Computed values

When AlIn3NP3 (space group #8) (applied [001]–[010] shear of +3.6%) is calculated with GFN1-xTB (tight binding), the softest optical mode frequency at q = 0 (negative if unstable) is 42.17 1/cm. When Co2P2Y (space group #139) is calculated with PET-OMat-S (machine-learned potential), the compression modulus is 151 GPa. We ran WC on Br2CdO2Sr2 (space group #12) (remark: doubtful) and found that its hole conductivity effective mass (directional harmonic mean) is 1.957 m0. We ran r2SCAN+SOC on Ge2HfTi (space group #10) and found that its atomic volume is 17 Å³/atom. When Bi2Se2SnTe2 (space group #160) (biaxial ε∥ = -0.8%, (0001) plane) is calculated with rVV10, the atomic volume is 32 Å³/atom. We ran AM05 on IrPb (space group #63) and found that its atomic volume is 21 Å³/atom. In the lab, IrPb (P63/mmc) shows a volume of 19.21 Å³/atom (diffraction). We ran MACE-MPA-0 (machine-learned potential) on Rb3CdH5 (space group I4/mcm) and found that its formation energy from the elements is -0.2 eV/atom. When GaIn2P2Sb (space group #8) is calculated with PBEsol, the compression modulus is 60 GPa. We ran PET-MAD-S 1.6 (machine-learned potential) on Ge2Sn (space group #164) and found that its atomic volume is 27 Å³/atom. When LiRbS2Zn (space group #15) is calculated with r2SCAN, the static dielectric constant is 9. When Ga2Se3 (space group I41md) is calculated with SevenNet-l3i5 (machine-learned potential), the atomic volume is 29 Å³/atom. In the lab, Ga2Se3 (Cc) shows a volume of 24.56 Å³/atom (diffraction). We ran r2SCAN on CaCo2P2 (space group #139) and found that its lattice constant a is 3.841 Å, its cell length c is 9.517 Å, its density is 5.202 g/cm³ and its ⟨dNN⟩ is 2.372 Å. Measurements on it find a = 3.858, c = 9.593 Å. When CuAu-ordered AlCuSe2 (space group #115) is calculated with HSE06+D3, the lattice constant a is 3.886 Å, the cell length c is 5.712 Å, the density is 4.784 g/cm³, the ⟨dNN⟩ is 2.458 Å, the minimum distance from Cu to its nearest neighbors is 2.458 Å and the maximum distance from Cu to its first-shell neighbors is 2.748 Å. As measured, AlCuSe2 (chalcopyrite, I-42d) has a density of 4.7 g/cm³. When Mg4N6NbTa (space group #8) (+2.4% (100) biaxial strain, out-of-plane dimension fixed) is calculated with PBEsol, the static dielectric constant is 11. We ran PBEsol on HfRe (space group Pm-3m) (on the lattice of TiRe) and found that its electron-phonon resistivity at 300 K is 3 micro-ohm cm. When Bi2Na3SbTe6 (space group #12) is calculated with PET-MAD-S 1.6 (machine-learned potential), the compression modulus is 29 GPa. We ran r2SCAN on In2SSe2 (space group Cm) and found that its frequency of the highest optical mode at Γ in the computed cell is 344.9 1/cm. We ran LDA on Ba4Pt (space group Pm-3m) and found that its mean density of states in a window of roughly ±0.2 eV centred on EF is 0.795 states/eV per atom. When Ca2I6Pb (space group #12) is calculated with HSE06+BSE, the Eb (lowest direct exciton) is 0.463 eV, the EX (lowest bright state) is 3.380 eV and the real part of the complex refractive index at 589 nm with excitonic effects is 2.441. We ran r2SCAN+D3(BJ)-ATM on CsLuO2 (space group #194) and found that its conduction-band effective mass is 0.45 m0. We ran r2SCAN on PbTe (space group P63/mmc) (-0.8% uniaxial strain along [11-20]) (remark: without LO-TO splitting) and found that its maximum zone-center phonon frequency (no LO-TO splitting) is 108 1/cm. As measured, unstrained PbTe (Fm-3m) has a highest zone-centre phonon of 31.69 cm⁻¹ (300 K, zone-centre TO phonon). We ran r2SCAN on Al3As2N (space group #119) (+4.5% (001) biaxial strain, out-of-plane dimension fixed) and found that its ⟨dNN⟩ is 2.286 Å, its minimum distance from As to its nearest neighbors is 2.455 Å and its maximum distance from As to its first-shell neighbors is 2.456 Å. We ran HSE06 on Al5Ni (space group #12) and found that its mean density of states in a window of roughly ±0.2 eV centred on EF is 0.317 states/eV per atom. We ran PBEsol+DMFT on Br2PdSe6 (space group #2) and found that its largest long-lived d-shell local moment in the paramagnetic state is 0.020 μB and its maximum short-time (τ = 0) d-shell moment is 0.817 μB. When In4AlN2As3 (space group R3m) is calculated with PBEsol, the formation energy from the elements is 0.1 eV/atom. We ran r2SCAN+SOC on AuNiYZn (space group #160) (+2.25% (0001) biaxial strain, out-of-plane dimension fixed) and found that its mean density of states in a window of roughly ±0.2 eV centred on EF is 0.551 states/eV per atom, its mean Fermi velocity ⟨vF⟩ is 5.342 10⁵ m/s, its E(ε) − E(0) is 13.65 meV per atom and its mean in-plane stress σ∥ (positive = tensile) is 5.020 GPa. We ran r2SCAN on Zr3C2As (space group P63/mmc) and found that its formation energy from the elements is -1.2 eV/atom. When CoTa2 (space group #140) (+2% (110) biaxial strain, out-of-plane dimension fixed) is calculated with EAM (force field), the softest optical mode frequency at q = 0 (negative if unstable) is 66.12 1/cm. When GaNbO4 (space group #216) (+1.5% [110] uniaxial strain) is calculated with PBEsol, the E(ε) − E(0) is 0.891 meV per atom and the applied uniaxial stress (σ > 0 for tension) is 0.771 GPa. When AgNi2Pt3 (space group #123) is calculated with PBEsol, the mean density of states in a window of roughly ±0.2 eV centred on EF is 1.226 states/eV per atom, the degree of spin polarisation around EF is -39.58 %, the shear modulus (VRH average) is 80.37 GPa, the Young's modulus (Voigt–Reuss–Hill average) is 215.5 GPa, the second-order elastic constant C11 is 370.0 GPa and the second-order elastic constant C12 is 140.7 GPa. We ran r2SCAN on PtCo2Pd (space group P4mm) (remark: doubtful: it relaxed to a cell whose proportions differ from the given one's by over 8%; without LO-TO splitting) and found that its maximum zone-center phonon frequency (no LO-TO splitting) is 267 1/cm. We ran rev-vdW-DF2 on HfZn7 (space group #225) and found that its atomic volume is 16 Å³/atom.